formula, space group, system, method, calculated band gap [eV], experiment
MoW2O9, P-3m1, -, HSE06@PBE, 1.94, -
Al5P2As2Sb, I-4m2, -, PBEsol, 0.84, -
titanium dioxide, P3_221, -2.4% biaxial strain parallel to (11-20), HSE06, 5.24, unstrained TiO2 (phase not stated): band gap = 3.2 eV (bulk)
Ag2NaPS4, I-42m, [001] axis strained uniaxially by -3.6%, HSE06@PBE, 2.83, -
SrCdNF, R3m, -, MS2, 0.68, -
strontium titanate, Amm2, [001] axis strained uniaxially by -3%, revPBE, 1.83, unstrained SrTiO3 (Pm-3m): band gap = 3.2 eV (bulk)
MoW3Se8, P-6m2, at p = 2 GPa, HSE06@PBE, 1.10, -
IrTiSr2O6, I4/m, -, PBEsol, 0.00, -
Pb8S3Se5, P2/m, -, HSEsol, 0.56, -
Hf2SnGeO8, Cmmm, +0.75% biaxial strain in the (010) plane, WC, 1.83, -
α-Sr3P2O8, R-3m, "uniaxial ε_[11-20] = +2%, ε_⊥ = 0", PBE0@PBE, 8.08, -
SnGe3, P63mc, +3% uniaxial strain along [0001], SCAN, 0.00, -
NbHfC2, P-6m2, -, SCAN, 0.00, -
MoNbS4, P-3m1, +0.8% biaxial strain parallel to (0001), r2SCAN+rVV10, 0.00, -
Y4Sb2Se3, P-43m, fixed Y4Sb2Te3 cell, HSE06, 0.94, -
PbHfO3, Amm2, -, HSE06, 3.71, "PbHfO3 (perovskite, Pbam): band gap = 3.4 eV (optical measurement)"